First-principles data

bcc iron (space group Im-3m) | DFT-LDA | net magnetization: 2.09 Bohr magnetons per atom [experiment: saturation moment per atom = 2.2 μB (bcc)]
rhombohedral SbFeO3 (space group R3c) | DFT-LDA (remark: not the ground state) | net magnetization: 0.89 Bohr magnetons per atom